Computed values

According to PBE+D3(BJ), 1T-SnS$_{2}$ has a static dielectric constant κ of 15.4. As measured, it has a static permittivity of 6.2 (along c).